According to r2SCAN+rVV10, Na2Ba4O5 in P-1, no. 2 has a magnetic moment per atom of 0.00 μB/atom.

According to DFT-r2SCAN, a (0 0 1) slab of LiV4Zn3 in C2/m, no. 12 has a surface energy γ of 1.13 J/m^2.

According to r2SCAN+rVV10, a (1 1 2) slab of SrSnAs2 in I4/mcm, no. 140 has a surface energy γ of 0.72 J/m^2.

At the DFT-r2SCAN level, Ti3VO6 in R-3, no. 148 shows a formation energy per atom of -3.08 eV atom⁻¹.

At the DFT-r2SCAN level, the (010) surface of Hg2GeO4 in Fddd (on: cation) (remark: with the H2O and NH3 split) shows an adsorption energy difference (H2O minus NH3) at a metal or metalloid cation site of 0.24 eV.

At the r2SCAN+rVV10 level, MnP-type PtGe in Pnma shows a magnetic moment per atom of 0.00 μB/atom.

At the DFT-r2SCAN level, ordered Mg0.5Zn0.5Te in I-42d, no. 122 shows a magnetic moment per atom of 0.00 μB/atom.

At the r2SCAN+rVV10 level, Mg3ZnSe4 in Pmn21 shows a bulk modulus B of 54 GPa.

According to DFT-r2SCAN, Yb2ScTaO6 in R3, no. 146 has a high-frequency dielectric constant ε_∞ (r2SCAN) of 10.50.

At the r2SCAN+rVV10 level, CuAlS2 in Pna21 shows a cell volume per atom of 18.2 Å³/atom. Experiment gives CuAlS2 (I-42d) a volume of 18.38 Å³/atom (diffraction).

According to DFT-r2SCAN, tapiolite ferrous tantalate has a cell volume per atom of 11.5 Å³/atom. Experiment gives it a volume of 11.58 Å³/atom (diffraction).

At the r2SCAN+rVV10 level, GdSb8(BF3)2(BF4)5F38 in Cm, no. 8 shows a formation energy per atom of -2.70 eV atom⁻¹.

According to DFT-HSE06, RuMo8S15 in Cm, no. 8 has a calculated energy gap of 1.11 eV.

According to DFT-r2SCAN, a (0 1 0) slab of CaMgCd2S4 in Pc, no. 7 has a surface energy γ of 0.43 J/m^2.

At the DFT-HSE06 level, disodium disilicate in Cmme, no. 67 shows a calculated direct band gap of 5.87 eV.

At the an optimally tuned hybrid (PBE-based, with a spin-orbit correction) level, tetraarsenic trisulfide in R3m, no. 160 shows a calculated difference between the minimum direct gap and the fundamental gap with the optimally tuned hybrid functional of 0.45 eV.

At the DFT-r2SCAN level, Be5TiN4 in Pmma shows a bulk modulus B of 229 GPa.

According to DFT-HSE06, KIrTe2 in R-3m has a calculated energy gap of 1.58 eV.

According to DFT-r2SCAN, LiMgScTeO6 in R3 has a ρ of 4.61 g/cm3, an energy relative to competing phases of 13 meV per atom and a cohesive energy of 5.08 eV atom⁻¹.

According to DFT-HSE06, Ti8Sn15TeO48 in P1 has a calculated direct band gap of 2.97 eV, a calculated energy gap including spin-orbit interaction of 2.81 eV, a ρ of 6.09 g/cm3 and an energy relative to competing phases of 45 meV per atom.

At the r2SCAN+rVV10 level, a (1 1 1) slab of Zr3Ru4Bi in Im-3m, no. 229 shows a surface energy γ of 2.08 J/m^2.

According to r2SCAN+rVV10, CuZnBeGaS4 in P2221, no. 17 has a magnetic moment per atom of 0.00 μB/atom.

At the DFT-r2SCAN level, SrCu4As2 in R-3m shows a formation energy per atom of -0.41 eV atom⁻¹.

According to the study of adsorption in HSE06+D4 (starting from r2SCAN's structures), the (10-14) surface of Ti2ON in R-3m has a hydrogen adsorption energy E_ads at the HSE06-D4 level of -0.48 eV.